Calculated properties

| compound | symmetry | system | theory | remark | result | observed |
|---|---|---|---|---|---|---|
| SrLaPSe | No. 160 | +1.6% (0001) biaxial strain | PET-MAD-S 1.6 (machine-learned potential) | - | total energy per atom referenced to zero strain 4.688 meV per atom; mean in-plane stress σ∥ (positive = tensile) 1.553 GPa | - |
| Cd₃Zn₂S₄Te | No. 160 | - | PET-MAD-S 1.6 (machine-learned potential) | - | C44 16.09 GPa; VRH Poisson's ratio 0.352; longitudinal acoustic velocity (polycrystalline average) 4.175 km s⁻¹; polycrystalline transverse sound velocity 1.996 km s⁻¹; Debye temperature ΘD from the average sound velocity 229.4 K | - |
| FeIr₂Rh | No. 119 | under 6 GPa | PET-OMat-S (machine-learned potential) | without LO-TO splitting | highest phonon wavenumber at q = 0 (without LO–TO splitting) 231 cm-1 | - |
| Ti2V3Pd | R-3m | - | MACE-MPA-0 (machine-learned potential) | - | Voigt–Reuss–Hill shear modulus 48.01 GPa; E_VRH 131.4 GPa; C11 218.0 GPa; C12 143.0 GPa; C13 128.2 GPa; C33 275.1 GPa | - |
| Zr₂Sn₃S₁₀ | No. 164 | - | rVV10 | - | conduction-band effective mass 0.61 mₑ | - |
| ordered Hf₀.₅Zr₀.₅O₂ | No. 115 | SL with (m, n) = (1, 1) | DFT-HSE06 | - | calculated band gap 5.94 eV | - |
| Sr₃Sc₂Cu₂O₅S₂ | No. 139 | - | DFT-r2SCAN | - | calculated band gap 2.26 eV | band gap = 3.11 eV (powder, diffuse reflectance) |
| Mg₃CdHgSeTe₄ | No. 8 | - | DFT-HSE06 | - | crystal density 4.916 g/cm^3; average nearest-neighbor distance 2.724 Å; unit-cell parameter a 23.61 Å; b-axis lattice constant 4.550 Å; unit-cell parameter c 6.371 Å; angle between the a and c axes of the conventional cell 105.7 degrees | - |
| PdNi₂Ge₄ | No. 166 | +3% (0001) biaxial strain | DFT-r2SCAN | - | unit-cell parameter a 3.924 Å; unit-cell parameter c 24.95 Å; crystal density 7.703 g/cm^3; average nearest-neighbor distance 2.464 Å; minimum first-shell coordination distance d_min of Ge 2.408 Å; longest Ge–neighbour distance in the first coordination sphere 2.996 Å | - |
| AgCuCdSnS₄ | No. 82 | - | PET-MAD-S 1.6+D3(BJ) (machine-learned potential) | - | wavenumber of the lowest-lying optical phonon at the Brillouin zone centre (negative if imaginary) 40.36 cm-1; κl,avg (300 K) 1.215 W m-1 K-1; κph(300 K) perpendicular to the c axis 1.330 W m-1 K-1; κL,c(300 K) 0.984 W m-1 K-1; mean κ_lat of the monoisotopic crystal at T = 300 K 1.220 W m-1 K-1 | - |
| HfCo₂Au | No. 123 | - | DFT-PBEsol | - | volume per atom 13.8 Å3/atom | - |
| RuPSe | No. 14 | under 12 GPa | optPBE-vdW | - | volume per atom 15.8 Å3/atom | - |
| VS₂ | No. 166 | -1.6% (0001) biaxial strain | r2SCAN+D3(BJ) | without LO-TO splitting | highest phonon wavenumber at q = 0 (without LO–TO splitting) 468 cm-1 | unstrained VS2 (P-3m1): highest zone-centre phonon = 390 cm⁻¹ (powder, 5 K, far-infrared absorption in a CsI pellet) |
| NaLiRaSnSe₄ | No. 82 | under uniaxial strain of +3.6% in the [001] direction, other dimensions fixed | DFT-r2SCAN | - | average nearest-neighbor distance 2.720 Å; minimum first-shell coordination distance d_min of Sn 2.543 Å; longest Sn–neighbour distance in the first coordination sphere 2.543 Å | - |
| Ag2Pd3Zn | P4/mmm | - | HSE12 | doubtful: it relaxed to a cell whose proportions differ from the given one's by over 8%; without LO-TO splitting | highest phonon wavenumber at q = 0 (without LO–TO splitting) 201 cm-1 | - |
| In₂Ga₂P₃Sb | No. 160 | - | DFT (LDA) | - | mean density of states in a window of roughly ±0.2 eV centred on EF 0.032 states/eV per atom | - |
| Pt₂Cu₅Ni | No. 139 | +2% (100) biaxial strain | PET-OMAD-S (machine-learned potential) | without LO-TO splitting | highest phonon wavenumber at q = 0 (without LO–TO splitting) 254 cm-1 | - |
| NbPd2Zn3 | P4mm | - | PBEsol+DMFT | - | largest screened d-shell local moment in the paramagnetic phase 0.147 μB; max. instantaneous d moment 1.782 μB; quasiparticle mass renormalization 1.082 | - |
| Ag₂HgGeSe₄ | No. 82 | - | HISS | - | calculated minimum direct band gap 1.294 eV; hole effective mass (harmonic mean over directions) 0.415 mₑ | - |
| PdIn | No. 194 | - | DFT-PBEsol | - | mean density of states in a window of roughly ±0.2 eV centred on EF 0.366 states/eV per atom; Fermi velocity averaged over the Fermi surface 8.664 10⁵ m/s; Drude plasma energy ħω_p averaged over directions 7.071 eV; ab-plane unscreened plasma frequency 7.845 eV; free-carrier plasma energy in the c direction 5.186 eV; directionally averaged resistivity–mean free path product 10.60 10⁻¹⁶ Ω m² | - |
| FePdPt₂ | No. 123 | uniaxial strain ∥ [110]: -0.75% | N12 | - | magnetic moment 1.05 μ_B/atom | - |
| TaTiC | No. 157 | - | DFT-PBEsol | - | mean density of states in a window of roughly ±0.2 eV centred on EF 0.709 states/eV per atom; Voigt–Reuss–Hill shear modulus 102.5 GPa; E_VRH 268.1 GPa; C11 372.6 GPa; C12 170.2 GPa; C13 160.0 GPa | - |
| BiSeO | No. 139 | uniaxial strain ∥ [001]: +1% | DFT-HSE06 | - | calculated band gap 1.18 eV | - |
| ScZnAlO₄ | No. 160 | - | DFT-r2SCAN | - | unit-cell parameter a 3.221 Å; unit-cell parameter c 25.31 Å; crystal density 4.409 g/cm^3; average nearest-neighbor distance 1.927 Å; minimum first-shell coordination distance d_min of Al 1.860 Å; longest Al–neighbour distance in the first coordination sphere 1.881 Å | - |
| BaIr2As2 | I4/mmm | - | MS2 | - | E_form -0.66 eV per atom | - |
| Ca4AsP11 | P1 | - | DSH | - | calculated band gap 1.93 eV | - |
| InAl2BSb4 | P3m1 | - | DFT-PBEsol | - | C33 129.4 GPa; C44 22.71 GPa; VRH Poisson's ratio 0.291; estimated Vickers hardness (empirical correlation) 4.044 GPa; longitudinal acoustic velocity (polycrystalline average) 4.253 km s⁻¹; polycrystalline transverse sound velocity 2.308 km s⁻¹ | - |
| YAl3Hf2N4 | Cm | - | HSE06+D3(BJ) | - | mean density of states in a window of roughly ±0.4 eV centred on EF 0.250 states/eV per atom; mixing enthalpy with respect to R3̄m Al₂HfN₂ and R3̄m Y₂HfN₂ 69.40 meV per atom | - |
| K2PdSe2 | Immm | - | DFT-r2SCAN | - | crystal density 4.193 g/cm^3; average nearest-neighbor distance 2.846 Å; unit-cell parameter a 3.770 Å; b-axis lattice constant 7.428 Å; unit-cell parameter c 9.688 Å; mean bond length between the Se site and its 2 nearest neighbours 2.499 Å | - |
| IF₅ | No. 36 | - | LAK | - | calculated minimum direct band gap 5.540 eV | - |
| KNa₂BN₂ | No. 139 | - | DFT-HSE06 | - | E_form -0.54 eV per atom | - |
| HgGaAlS₃Se | No. 1 | -1% (010) biaxial strain | DFT-r2SCAN | - | wavenumber of the lowest-lying optical phonon at the Brillouin zone centre (negative if imaginary) 50.86 cm-1; average high-frequency dielectric constant 6.057; directionally averaged long-wavelength refractive index 2.461 | - |